La2AuGe in Fm-3m, (110) surface, 5.3 Å film; PBEsol; work function 2.80 eV
Sc6Al2O in Fm-3m, (111) surface, 10.1 Å film; r²SCAN; work function 3.87 eV
Co<sub>2</sub>ZnSi, (110) thin film, ~11 Å thick, indexed on the ordered crystal's axes, outermost Co replaced by Ni; HSE06 (remark: doubtful); work function 4.60 eV
(010)-oriented Ti<sub>2</sub>Al surface in Pnma, No. 62, thickness t = 9.0 Å; PBEsol; work function 4.44 eV
(101)-oriented Hf<sub>4</sub>IrAs surface in P4/mcc, No. 124, thickness t = 4.2 Å; MS-PBEl; work function 3.69 eV
(110)-oriented NbPt<sub>3</sub>Al<sub>2</sub> surface in P4/mmm, No. 123, thickness t = 8.0 Å; r²SCAN+SOC; work function 4.69 eV
(100)-oriented Ba<sub>2</sub>In<sub>3</sub>Bi<sub>2</sub> surface in C2/m, No. 12, thickness t = 5.8 Å; PBEsol (remark: doubtful: the k-mesh, or the interpolation on it, may be too coarse); work function 3.20 eV
(001)-oriented Y<sub>2</sub>Pt surface in Pnma, No. 62, thickness t = 8.7 Å; r²SCAN; work function 2.78 eV
(010)-oriented TiWNi<sub>2</sub>Si<sub>2</sub> surface in P2<sub>1</sub>/m, No. 11, thickness t = 5.4 Å; LDA; work function 4.99 eV
HfZr4C5 in I4/mmm, (110) surface, 4.7 Å film; PBEsol; work function 3.09 eV
(010)-oriented MoNiB<sub>2</sub> surface in P2<sub>1</sub>/m, No. 11, thickness t = 6.0 Å; PBEsol; work function 5.05 eV
2H-VSe<sub>2</sub>, isolated sheet, 2 monolayers; rVV10; work function 5.46 eV; vs measured: VSe2 (P-3m1): work function 5 eV (film, 1 layer, 300 K, synchrotron photoemission)